Sr$_{3}$HfTi$_{2}$O$_{9}$ in P4/mmm, under biaxial strain of -1% in the (100) plane
functional: SevenNet-0 (machine-learned potential)
volume: 12.8 Å³/atom

rock salt BaTe
functional: GW (G0W0 from PBEsol)
calculated band gap: 2.64 eV

ordered Mg$_{0.5}$Cd$_{0.5}$CoO$_{2}$ in Pm
functional: PET-OMat-S (machine-learned potential)
remark: not the ground state
shear modulus (Hill average): 28.66 GPa
Young's modulus (Hill average): 79.18 GPa

VCoSi in F-43m
functional: LDA
volume: 12.6 Å³/atom
measured: VCoSi (Pnma): volume = 12.23 Å³/atom (293 K, diffraction)

palmierite-type Ba3Nb2O8 in R-3m
functional: PBEsol
calculated smallest direct gap: 4.615 eV

ErFeSn$_{4}$ in Pmma
functional: PBE
lattice constant a: 9.586 Å
lattice constant b: 4.185 Å
lattice constant c: 7.176 Å

In$_{6}$GaP$_{5}$As$_{2}$ in I4mm, under biaxial strain of +2.4% in the (001) plane
functional: WC
calculated band gap: 0.00 eV

K$_{2}$ScBO$_{4}$ in F$\bar{4}$3m
functional: PBEsol
volume: 15.0 Å³/atom